1. ZnAu (P4/mmm), on the lattice of TaAu: mBEEF computed Eg 0.00 eV; vs lab value: unstrained ZnAu (CsCl type, Pm-3m): band gap = 0 eV (a metal, no gap)
2. Co6NiTa2Ti2 (P3m1): r2SCAN formation energy from the elements -0.06 eV atom⁻¹
3. C7H5IO2 (P2_1), at p = 1.5 GPa: r²SCAN+D3(BJ) lowest zone-center optical phonon frequency (negative if imaginary) 33.86 cm^-1
4. CaSnCl4 (C2/m): r²SCAN+rVV10 (remark: doubtful) hole effective mass mh* harmonically averaged over directions 1.099 m_0
5. C2H4As4 (Cc): LDA computed lowest direct bandgap 1.520 eV
6. IrCoRhAl4 (Amm2), -2% biaxial strain parallel to (001): r2SCAN DOS within ~0.2 eV of EF 0.357 states/eV per atom, elastic strain energy 13.92 meV per atom, mean in-plane stress σ∥ (positive = tensile) -8.247 GPa
7. Li4PtO4 (I4/m): PBEsol (remark: doubtful: the cell is unstable against strain in DFT) K0 46 GPa
8. PbMg2SeTe2 (P3m1): PBEsol electron effective mass m* 0.57 m_0
9. B2 FeRh: vdW-DF-cx DOS within ~0.2 eV of EF 1.086 states/eV per atom, mean Fermi speed 2.989 10⁵ m/s, degree of spin polarisation around EF -80.80 %, arithmetic mean of the Voigt and Reuss shear moduli 78.37 GPa, Young's modulus E in the Hill approximation 208.5 GPa, stiffness matrix element C11 267.6 GPa; vs lab value: Young's modulus = 170 GPa (measured Young's modulus)
10. LaP2 (Fm-3m): HSEsol (remark: without LO-TO splitting) maximum zone-center phonon frequency (no LO-TO splitting) 201 cm^-1
11. HfZr4Se5Te5 (P3m1), constrained to the HfTi4Se5Te5 lattice: SCAN+rVV10 DOS within ~0.4 eV of EF 0.267 states/eV per atom
12. CoN (F-43m): r2SCAN DOS within ~0.2 eV of EF 0.720 states/eV per atom, mean Fermi speed 5.006 10⁵ m/s